Calculated properties

| crystal | space group | theory | volume per atom [Å^3/atom] | lab value |
|---|---|---|---|---|
| tetragonal UPS | P4/nmm | PBEsol | 17.8 | volume = 19.34 Å³/atom (diffraction) |
| monoclinic Fe2O3 | C2 | r2SCAN+U | 10.6 | Fe2O3 (R-3c): volume = 10.04 Å³/atom (diffraction) |
| chalcopyrite LiGaTe2 | - | r2SCAN | 30.1 | - |
| KPbCl5 | I4mm | r2SCAN | 58.5 | - |
| Ru3As4Te2 | P21/c | r2SCAN+rVV10 | 18.7 | - |
| cubic Fe3GeH | Pm-3m | r2SCAN | 10.3 | - |
| orthorhombic RuOI2 | Immm | r2SCAN+rVV10 | 24.4 | - |
| orthorhombic MnOF | Pmn21 | r2SCAN+rVV10 | 10.8 | - |
| tetragonal CuReO4 | I-4 | r2SCAN | 22.8 | - |
| Ge2ON2 | Cmc21 | r2SCANh | 13.7 | volume = 13.68 Å³/atom (diffraction) |
| hexagonal BaPd2Ga | P63/mmc | r2SCAN+rVV10 | 23.2 | - |
| VOF3 | I-4 | r2SCAN | 13.3 | VOF3 (P21/c): volume = 13.02 Å³/atom (183 K, diffraction) |
| cubic Mg2IrH7 | Fm-3m | r2SCAN | 7.3 | - |
| hexagonal Ti2NiAs2 | P63/mmc | PBE | 15.5 | - |
| orthorhombic LiTlCl2 | Cmcm | r2SCAN | 25.7 | - |
| monoclinic BaMnFe3O7 | P21/c | r2SCAN+U | 13.3 | - |
| Hf4SnI4 | Ibam | r2SCAN+rVV10 | 30.8 | - |
| RaThBr6 | C2/c | r2SCAN+rVV10 | 37.3 | - |
| cubic ZnZrF6 | - | HSE06 | 16.5 | - |
| orthorhombic BaSrFe4O8 | Cmc21 | r2SCAN | 14.6 | BaSrFe4O8 (P-31m): volume = 14.83 Å³/atom (diffraction) |
| hexagonal TlPbLuF6 | P-6 | HSE06 | 15.0 | - |
| orthorhombic RbCuF3 | Pbam | r2SCAN | 13.9 | - |
| tetragonal Cs3Ca2Cl7 | I4/mmm | r2SCAN | 34.0 | - |
| Cu2PtCl6 | R-3 | r2SCAN+rVV10 | 20.9 | - |